Na3MnF6 in P21/c by r2SCAN+U -> volume 12.4 Å³/atom [lab value: volume = 12.55 Å³/atom (diffraction)]
CrFeSi2 in P21 by DFT-r2SCAN (remark: the magnetic order is undecided) -> maximum local magnetic moment 1.50 Bohr magnetons, μ_0M_s 0.00 T, magnitude of the spin polarisation of the Fermi-level density of states 0.0 %, E(lowest non-FM order) − E(FM) -1 meV per magnetic atom
MgV2H7 in I4mm by DFT-r2SCAN -> volume 6.5 Å³/atom
rock-salt yttrium nitride in Fm-3m by DFT-HSE06 -> calculated bandgap 1.10 eV [lab value: band gap = 1.5 eV]
S6YZr3 in P6_322 by DFT-PBE -> theoretical density 4.04 g/cm3, energy above the convex hull of competing phases 55 meV atom⁻¹, E_coh per atom 5.83 eV per atom, D(EF) 0.44 per eV per atom
B2CrF2O4 in Cm by r2SCAN+rVV10 -> E_f -2.46 eV per atom
nickel oxide hydroxide in Cm by r2SCAN+U -> theoretical density 4.64 g/cm3 [lab value: NiO(OH) (β): density = 4.68 g/cm³]
N2Na2Si in I-42d by DFT-HSE06 -> volume 11.3 Å³/atom
I2TeTh in Pnma by r2SCAN+D4 -> E_f -1.30 eV per atom
Tl3PS4 in P-421c by r2SCAN+rVV10 -> net spin moment 0.00 μ_B/atom
Li4As2O7 in C2 by DFT-PBE -> volume 13.4 Å³/atom
CsFeCrO4 in Pna21 by r2SCAN+U -> E_f -1.91 eV per atom
K2SiTe4Zn in I-4 by DFT-r2SCAN -> net spin moment 0.00 μ_B/atom
Ba2CO6Si in P1 by DFT-HSE06 -> calculated minimum direct band gap 6.58 eV
inverse Heusler Fe2GeRh by DFT-r2SCAN -> FM stabilisation energy with both spin configurations on a common structure 145.9 meV per magnetic atom, change in ferromagnetic stabilization energy per 1% increase in volume -2.86 meV per magnetic atom, (V_↑↑ − V_↑↓)/V_↑↓ -0.94 %, local moment size ratio mFM/m_AFM 1.02
NaO4 in C2/m by DFT-HSE06 -> volume 13.9 Å³/atom
Hf2N5ScTi in Cm by DFT-PBEsol -> E_f -1.74 eV per atom
Li2ZnGeSe4 in Pc by DFT-HSE06 -> calculated bandgap 2.87 eV [lab value: band gap = 1.86 eV (monoclinic)]
Ba2Cu2Se5U in C2/m by r2SCAN+rVV10 -> net spin moment 0.20 μ_B/atom
Al6O12SSr4 in I-43m by diffusion Monte Carlo on cohesion (with LDA's fixed nodes) -> diffusion Monte Carlo cohesive energy 6.05 eV per atom
HgKNaTe2 in P2/m by DFT-r2SCAN -> theoretical density 4.94 g/cm3, energy above the convex hull of competing phases 0 meV atom⁻¹, E_coh per atom 2.22 eV per atom
tetragonal magnesium manganite by PBE+U -> volume 11.4 Å³/atom [lab value: volume = 10.88 Å³/atom (diffraction)]
FeLiTe2 in I-42d by r2SCAN+rVV10 -> theoretical density 4.58 g/cm3, energy above the convex hull of competing phases 90 meV atom⁻¹, E_coh per atom 3.31 eV per atom
ClORh in Pmmn by optB86b-vdW -> net spin moment 0.00 μ_B/atom